1. fcc Ni: PBE elastic constant C12 160.9 GPa, elastic constant C44 132.7 GPa, largest spin moment on one atom 0.714 μB, Poisson's ratio (Hill average) 0.293, longitudinal speed of sound in a polycrystal 6.069 km/s, transverse speed of sound in a polycrystal 3.284 km/s [experimental value: C12 = 153 GPa (298 K), C44 = 131.7 GPa (0 K), ordered moment = 0.6 μB (fcc, for Ni, 0 K, neutron diffraction), Poisson's ratio = 0.31 (fcc, 298 K), longitudinal speed of sound = 5480 m/s (polycrystal, unmagnetized), transverse speed of sound = 2.96 km/s (293 K, isotropic solid)]
2. bcc Fe (space group Im-3m): r2SCAN elastic constant C12 158.4 GPa, elastic constant C44 99.66 GPa, largest spin moment on one atom 2.714 μB, Poisson's ratio (Hill average) 0.338, longitudinal speed of sound in a polycrystal 5.859 km/s, transverse speed of sound in a polycrystal 2.901 km/s [experimental value: C12 = 140 GPa (α, 298 K), C44 = 112 GPa (α, single crystal, 293 K, ultrasonic), ordered moment = 2.175 μB (α, for Fe, 300 K, spin moment), Poisson's ratio = 0.28 (welded), longitudinal speed of sound = 5.81 km/s (polycrystal, 300 K), transverse speed of sound = 3.26 km/s (polycrystal)]
3. Co (space group Fm-3m): PBE elastic constant C12 175.6 GPa, elastic constant C44 145.7 GPa, largest spin moment on one atom 1.639 μB, Poisson's ratio (Hill average) 0.296, longitudinal speed of sound in a polycrystal 6.234 km/s, transverse speed of sound in a polycrystal 3.356 km/s [experimental value: C12 = 160 GPa (298 K), C44 = 92 GPa (298 K), Poisson's ratio = 0.337 (β (fcc), 298 K); Co (cubic close-packed (fcc), nanocrystalline, Fm-3m): ordered moment = 1.8 μB (film, 21.6 nm, for Co, 300 K, SQUID magnetometry); Co (hcp, P63/mmc): longitudinal speed of sound = 5798 m/s, or 5.798 km/s (polycrystal), transverse speed of sound = 3037 m/s (polycrystal)]
4. MnNi2In (space group Fm-3m), lattice parameters set to MnCu2In values: PBE elastic constant C12 88.24 GPa, elastic constant C44 57.53 GPa, largest spin moment on one atom 3.707 μB, Poisson's ratio (Hill average) 0.376 [experimental value: unstrained MnNi2In (Fm-3m): ordered moment = 3.7 μB (for Mn, 15 K, XMCD)]
5. TiCo2Al (space group P4/mmm): PBEsol elastic constant C12 102.2 GPa, elastic constant C13 146.0 GPa, elastic constant C33 271.6 GPa, elastic constant C44 113.8 GPa, largest spin moment on one atom 0.406 μB, Poisson's ratio (Hill average) 0.287 [experimental value: TiCo2Al (Fm-3m): ordered moment = 0.35 μB (for Co)]
6. half-Heusler MnPdSb (space group F-43m): PBEsol elastic constant C12 101.5 GPa, elastic constant C44 36.04 GPa, largest spin moment on one atom 3.835 μB, Poisson's ratio (Hill average) 0.393, longitudinal speed of sound in a polycrystal 4.223 km/s, transverse speed of sound in a polycrystal 1.771 km/s [experimental value: ordered moment = 3.95 μB (half-Heusler, for Mn, spin moment only, XMCD sum rules)]
7. L12-ordered Fe3Pt: PBE elastic constant C12 168.7 GPa, elastic constant C44 63.57 GPa, largest spin moment on one atom 2.719 μB, Poisson's ratio (Hill average) 0.420 [experimental value: ordered moment = 2.7 μB (for Fe)]
8. half-Heusler IrMnSb: PBEsol elastic constant C12 133.5 GPa, elastic constant C44 50.84 GPa, largest spin moment on one atom 3.203 μB, Poisson's ratio (Hill average) 0.370, longitudinal speed of sound in a polycrystal 4.420 km/s, transverse speed of sound in a polycrystal 2.006 km/s
9. fluorite TiO2 (space group Fm-3m): PBEsol (remark: doubtful) elastic constant C12 89.51 GPa, Poisson's ratio (Hill average) 0.353 [experimental value: TiO2 (rutile, P42/mnm): Poisson's ratio = 0.29]
10. Mn2PtNi (space group P4/mmm): RPBE (remark: not the ground state; doubtful: it relaxed to a cell whose proportions differ from the given one's by over 8%) elastic constant C12 68.56 GPa, elastic constant C13 134.8 GPa, elastic constant C33 181.0 GPa, elastic constant C44 105.3 GPa, largest spin moment on one atom 3.829 μB, Poisson's ratio (Hill average) 0.310
11. YFeO3 (space group Pm-3m): PBE elastic constant C12 124.7 GPa, elastic constant C44 62.38 GPa, Poisson's ratio (Hill average) 0.328, longitudinal speed of sound in a polycrystal 6.790 km/s, transverse speed of sound in a polycrystal 3.438 km/s, elastic Debye temperature 520.6 K [experimental value: YFeO3 (Pnma): longitudinal speed of sound = 6.9 km/s (single crystal), transverse speed of sound = 4.1 km/s (single crystal, 298 K)]
12. CrTaC2 (space group P4/mmm): PBE elastic constant C12 178.2 GPa, elastic constant C13 97.50 GPa, elastic constant C33 599.8 GPa, elastic constant C44 145.5 GPa, largest spin moment on one atom 1.985 μB